Calculated properties

AlB3As4 (Pmm2) by PBE+D3(BJ) → DOS within ~0.2 eV of E_F 0.053 states/eV per atom
Fe2Co2PtNi3 (P4mm) by DFT-PBEsol → DOS within ~0.2 eV of E_F 0.727 states/eV per atom, DOS spin polarization near E_F -52.44 %, largest local magnetic moment (spin contribution) 2.883 μB
Ir2PtNiSi4 (Pm) by optB88-vdW → DOS within ~0.2 eV of E_F 0.199 states/eV per atom
In3AlP3As (Amm2), at 2 GPa by DFT (r2SCAN) → DOS within ~0.2 eV of E_F 0.468 states/eV per atom
Be2Ir4GaAl (R-3m), +1.6% biaxial strain in the (0001) plane, other dimensions held by DFT (LDA) → DOS within ~0.2 eV of E_F 0.286 states/eV per atom
ZrSe3, isolated sheet, isotropic in-plane strain of -0.8% by DFT (LDA) → DOS within ~0.2 eV of E_F 0.137 states/eV per atom
orthorhombic Mn2CoNi (Pmmm, no. 47) by DFT-PBEsol (remark: not the ground state) → DOS within ~0.2 eV of E_F 1.367 states/eV per atom, DOS spin polarization near E_F 38.49 %, largest local magnetic moment (spin contribution) 1.064 μB
cubic La2ScRuO6 (Fm-3m, no. 225) by DFT-PBEsol → DOS within ~0.2 eV of E_F 0.360 states/eV per atom, DOS spin polarization near E_F -59.29 %, largest local magnetic moment (spin contribution) 0.701 μB
PtNi3GeSi3 (Pm), at 2 GPa by DFT-PBEsol → DOS within ~0.2 eV of E_F 0.295 states/eV per atom
rhombohedral CuBiO2 (R-3m, no. 166) by DFT (r2SCAN) (remark: doubtful) → DOS within ~0.2 eV of E_F 0.088 states/eV per atom
orthorhombic ordered Ta0.5Nb0.5N (Pmm2, no. 25) by DFT-PBEsol → DOS within ~0.2 eV of E_F 0.066 states/eV per atom
V3PdCu3Mg (P4mm) by DFT-PBEsol → DOS within ~0.2 eV of E_F 0.600 states/eV per atom
bcc Fe by DFT (r2SCAN) → DOS within ~0.2 eV of E_F 0.750 states/eV per atom, ⟨v_F⟩ 4.435 10⁵ m/s, DOS spin polarization near E_F -67.44 %, largest local magnetic moment (spin contribution) 2.711 μB, polarization-averaged intraband plasma energy 6.953 eV, ⟨ρλ⟩ (orientational average) 6.592 10⁻¹⁶ Ω m² [experiment: ordered moment = 2.2 μB (for Fe, polarized neutron diffraction), plasma energy = 4.09 eV (Drude fit by eye to infrared optical constants)]
orthorhombic TiTaGe2 (Pmm2, no. 25), +2% isotropic strain within the (100) plane by DFT-PBE → DOS within ~0.2 eV of E_F 0.450 states/eV per atom, ⟨v_F⟩ 5.736 10⁵ m/s
ZrNb2TiSi4 (Pmm2), at 5 GPa by DFT-PBE → DOS within ~0.2 eV of E_F 0.539 states/eV per atom
WP2 (C2/m), +1.6% uniaxial strain along [010], other dimensions held by DFT-PBE → DOS within ~0.2 eV of E_F 0.293 states/eV per atom